Calculated properties

trigonal Ba$_2$Cu$_6$In (space group P$\bar{3}$m1, No. 164) | PET-OMat-S (machine-learned potential) | bulk modulus B$_0$ 48 GPa
UNiGa5 (space group P4/mmm) | PBEsol (remark: not the ground state) | DOS near E$_F$ (about ±0.2 eV) 0.969 states/eV per atom | spin polarization near E$_F$ 45.27 %
hexagonal Ga$_2$O$_3$ (gallium(III) oxide) (space group P6$_3$/mmc, No. 194) | PBEsol | c$_{33}$ 327.2 GPa | c$_{44}$ 95.90 GPa | VRH Poisson's ratio 0.327 | longitudinal sound velocity v$_l$ (polycrystalline) 7.132 km s⁻¹ | polycrystalline transverse sound velocity 3.618 km s⁻¹ | Θ$_D$ (elastic) 555.6 K [observed: Ga2O3 (C2/m): Debye temperature 562 K (single crystal, from elastic constants measured by resonant ultrasound spectroscopy); Ga2O3 (β, C2/m): Poisson's ratio 0.295 (Voigt average from measured single-crystal stiffnesses)]
monoclinic MoFe$_3$B$_4$ (space group Pm, No. 6) | optPBE-vdW | magnetic moment 0.64 μ_B/atom